LDA predicts that Pb_Sb in pyrite-type PtSb2 (12.5% Pb doping) has a DOS within ~0.4 eV of E_F of 0.376 states/eV per atom.
PBEsol predicts that N_C (next to 3 Nb and 1 Si) in NbSiC2 (#156) (25% N doping) has a DOS within ~0.4 eV of E_F of 0.390 states/eV per atom.
PBEsol predicts that Bi substituting for Ta in TaW2MoN4 (P-3m1) (1 in 4) has a DOS within ~0.4 eV of E_F of 0.428 states/eV per atom.
PBE gives VMoS4 (#2) a DOS within ~0.4 eV of E_F of 0.542 states/eV per atom.
PW91 gives TaRuN (#129) a DOS within ~0.4 eV of E_F of 0.687 states/eV per atom.
PBE gives Ge_Al (next to 1 Cu and 6 Pt) in Pt3CuAl4 (#146) (1 out of 16) a DOS within ~0.4 eV of E_F of 0.242 states/eV per atom.
WC predicts that body-centered cubic Ba has a DOS within ~0.4 eV of E_F of 1.401 states/eV per atom.
LDA gives Re substituting for Mo in TaMoS4 (P-6m2) (under -1.2% of biaxial strain in the (0001) plane, 1 in 4) a DOS within ~0.4 eV of E_F of 0.387 states/eV per atom.
PBE gives SrIrO3 (#63) (remark: doubtful) a DOS within ~0.4 eV of E_F of 0.504 states/eV per atom.
r2SCAN predicts that S (#221) has a DOS within ~0.4 eV of E_F of 0.442 states/eV per atom.
r2SCAN gives V_Sb^{0} in half-Heusler TaCoSb (calculated in a cell of 24 atoms) (remark: doubtful) a DOS within ~0.4 eV of E_F of 0.496 states/eV per atom.
PBE gives Zn3BN3 (#123) a DOS within ~0.4 eV of E_F of 0.052 states/eV per atom.
LDA gives Ru_Co in Be2MnCo (#225) (1 out of 8) a DOS within ~0.4 eV of E_F of 0.512 states/eV per atom, a spin polarization near E_F of -25.71 %, a net spin magnetic moment per cell of 24.06 μ_B and a largest single-site spin moment (m_max) of 2.445 μ_B.
PBE gives TaNbRu5Co (#71) a DOS within ~0.4 eV of E_F of 1.121 states/eV per atom.
PBEsol gives Si_Ga in YTi2Ga4 (#139) (1 out of 16) a DOS within ~0.4 eV of E_F of 0.781 states/eV per atom.
AM05 gives TiAl2 (P21/m) a DOS within ~0.4 eV of E_F of 0.680 states/eV per atom.
rVV10 predicts that ZrMoTe4 (#11) has a DOS within ~0.4 eV of E_F of 0.453 states/eV per atom.
PBEsol predicts that TiV2TaSi4 (#25) has a DOS within ~0.4 eV of E_F of 0.608 states/eV per atom.
PBEsol predicts that NiCuAl4 (#156) has a DOS within ~0.4 eV of E_F of 0.378 states/eV per atom.
PBE gives Zn_Ni in Co3NiFe4 (#229) (1 out of 4) a DOS within ~0.4 eV of E_F of 0.892 states/eV per atom, a spin polarization near E_F of -64.13 %, a net spin magnetic moment per cell of 66.95 μ_B and a largest single-site spin moment (m_max) of 2.774 μ_B.
PBEsol predicts that Ni5PtSi3 (Amm2) has a DOS within ~0.4 eV of E_F of 0.307 states/eV per atom.
rSCAN predicts that awaruite (FeNi3) has a DOS within ~0.4 eV of E_F of 0.600 states/eV per atom, a spin polarization near E_F of -57.04 % and a largest single-site spin moment (m_max) of 3.139 μ_B. Experimentally, it has an ordered moment of 2.97 μB (for Fe, neutron diffraction).
PBEsol gives Ni6As2P (#174) a DOS within ~0.4 eV of E_F of 0.567 states/eV per atom and a mixing energy relative to Ni2P and Ni2As in the P-62m structure of 3.814 meV atom⁻¹.
PBEsol gives Ru4GeSi (#31) a DOS within ~0.4 eV of E_F of 0.817 states/eV per atom.